| formula | space group | case | functional | remark | result | lab value |
|---|---|---|---|---|---|---|
| AgWBa2O6 | C2/m, monoclinic | - | PET-OMat-S (machine-learned potential) | - | volume 15.4 Å³/atom | - |
| Al4InP4As | I-4, tetragonal | - | PBEsol+D3(BJ) | doubtful | electron effective mass 0.32 m_e | - |
| Rb2SI4 | I4/mmm, tetragonal | - | hybrid DFT (HSE06) | - | density 3.528 g/cm³; mean distance to the nearest neighbour 3.021 Å; lattice constant a 8.237 Å; lattice constant c 9.859 Å; mean distance from the I site to its first shell of neighbours 2.700 Å | - |
| SmB5C | P4mm | +0.5% biaxial strain in the (001) plane | DFT-PBEsol | - | volume 9.6 Å³/atom | - |
| Al3Ga5N6As2 | Cm, monoclinic | - | PET-OMat-S (machine-learned potential) | - | formation energy -0.51 eV/atom | - |
| Al2Mn3Ge | Cmmm, orthorhombic | - | rVV10 | - | formation energy -0.16 eV/atom | - |
| TlInTe | C2/m | - | DFT-PBEsol | - | calculated band gap 0.00 eV | - |
| CH3N3O2S | P-1, triclinic | +3% uniaxial strain along [001], other dimensions held | rVV10 | doubtful | electron effective mass 4.56 m_e | - |
| Cd5ZnSTe5 | P3m1 | - | PET-OMat-S+D3(BJ) (machine-learned potential) | - | shear modulus (Hill average) 13.43 GPa; Young's modulus (Hill average) 36.48 GPa; elastic constant C11 60.53 GPa; elastic constant C12 35.79 GPa; elastic constant C13 29.68 GPa; elastic constant C33 76.06 GPa | - |
| MoTaN | P4/nmm, tetragonal | - | DFT-PBEsol | - | volume 12.1 Å³/atom | volume = 12.34 Å³/atom (diffraction) |
| NaHTe | P2_1/m, monoclinic | - | hybrid DFT (HSE06) | - | lowest optical phonon at the zone centre (negative if imaginary) 34.42 cm⁻¹ | - |
| Ba2SrRuO6 | Fm-3m | - | optB88-vdW | - | formation energy -2.55 eV/atom | - |
| Ba2CaS3 | P-3m1 | on the lattice of Ba2SrS3 | DFT-PBEsol | - | shear modulus (Hill average) 25.44 GPa; Young's modulus (Hill average) 62.83 GPa; elastic constant C11 69.22 GPa; elastic constant C12 22.52 GPa; elastic constant C13 25.28 GPa | - |
| Bi2Ag3KRb2 | R-3m, rhombohedral | - | DFT (r2SCAN) | - | hole mass (harmonic mean over directions) 0.840 m_e | - |
| Sn5GaMn6Zr | P-6m2, hexagonal | on the lattice of ZrMn6GaPb5 | DFT-PBEsol | - | transverse speed of sound in a polycrystal 2.856 km/s; elastic Debye temperature 362.1 K | - |
| ZrW3S7Te | P3m1, trigonal | - | r²SCAN+D3(BJ) | - | formation energy -0.95 eV/atom | - |
| TlAsP2S6 | P2_1, monoclinic | on the lattice of TlSbP2S6 | LMBJ | - | calculated band gap 2.73 eV | - |
| Cd2SiTe4 | I-42m | - | hybrid DFT (HSE06) | - | electron effective mass 0.18 m_e | - |
| Ta2BiInO8 | I-4, tetragonal | - | GAM | - | hole mass (harmonic mean over directions) 2.296 m_e | - |
| SnSbO4 | I-4m2, tetragonal | - | MACE-MPA-0 (machine-learned potential) | - | elastic constant C44 14.79 GPa; Poisson's ratio (Hill average) 0.392; longitudinal speed of sound in a polycrystal 5.417 km/s; transverse speed of sound in a polycrystal 2.282 km/s; elastic Debye temperature 312.0 K | - |
| C6H14Cl2N2O2Zn | P-1 | - | rVV10 | - | calculated band gap 4.11 eV | - |
| Al5Ru6Si | Cmmm, orthorhombic | - | TM | - | density of states within about 0.4 eV of the Fermi level 0.663 states/eV per atom | - |
| PbAu | P6_3/mmc, hexagonal | on the lattice of AuSn | r²SCAN+SOC | - | density of states within about 0.2 eV of the Fermi level 0.303 states/eV per atom; mean Fermi velocity 11.46 10⁵ m/s | - |
| LaSnSbO6 | P-31c | - | LAK | doubtful: it includes the strain energy of another functional's geometry | energy relative to the P312 order -0.127 meV/atom | - |
| Ta6WMo | I4/mmm | +0.5% biaxial strain in the (110) plane | DFT (r2SCAN) | - | volume 17.5 Å³/atom | - |
| SnMnTl4F12 | R-3m, rhombohedral | at 4 GPa | DFT (r2SCAN) | - | magnetic moment 0.17 μB/atom | - |
| MgPt2Ga | Fm-3m | - | MS1 | - | formation energy -0.75 eV/atom | - |
| NbZrO4 | I-4m2, tetragonal | - | SevenNet-l3i5 (machine-learned potential) | - | shear modulus (Hill average) 24.52 GPa; Young's modulus (Hill average) 70.18 GPa; elastic constant C11 236.2 GPa; elastic constant C12 186.2 GPa; elastic constant C13 142.7 GPa; elastic constant C33 169.8 GPa | - |
| Zr3Hf2N4 | P-3m1, trigonal | +1.5% biaxial strain in the (0001) plane | DFT (r2SCAN) | - | volume 13.4 Å³/atom | - |
| CoFeMn2C4 | I-4, tetragonal | -3.6% uniaxial strain along [001] | SOGGA | - | magnetic moment 0.13 μB/atom | - |
| Al4CuRu | C2/m, monoclinic | - | PET-OMat-S (machine-learned potential) | doubtful: it relaxed to a cell whose proportions differ from the given one's by over 8% | bulk modulus 121 GPa | - |
| TiAl2 | I41/amd | - | DFT (LDA) | - | density of states within about 0.4 eV of the Fermi level 0.457 states/eV per atom | - |